At the HSE06 level, Cr substituting for Ag in delafossite AgAlO2 [R-3m] (25% Cr) shows a calculated largest energy gap near the Fermi level of 0.607 eV, a calculated HOMO-LUMO energy gap ΔEHL of 0.607 eV, a net magnetic moment of the simulation cell (spin only) of 5 Bohr magnetons and a largest single-site spin moment (m_max) of 4.009 Bohr magnetons. Experimentally, undoped AgAlO2 (3-layer polytype, R-3m) has a band gap of 3.2 eV (powder, diffuse reflectance).

According to SevenNet-0 (machine-learned potential), neutral platinum on the bromine site in Br2 Cl2 Cs2 Pt1 [Pmm2, no. 25] (28-atom cell, from the pure elements) has an E_form of 4.83 eV.

At the PBEsol level, Ba3 Nb2 O9 Y1 [P-3m1, no. 164] shows a cell parameter a of 5.880 Å and a unit-cell parameter c of 7.219 Å.

According to N12, an iridium atom occupying a cobalt lattice site in Co1 Ni2 Zn1 [I4/mmm, no. 139] (1 in 8) has a density of states within about 0.4 eV of the Fermi energy of 1.152 states/eV per atom, a spin polarization near EF of -48.28 %, a net magnetic moment of the simulation cell (spin only) of 14.7 Bohr magnetons and a largest single-site spin moment (m_max) of 1.379 Bohr magnetons.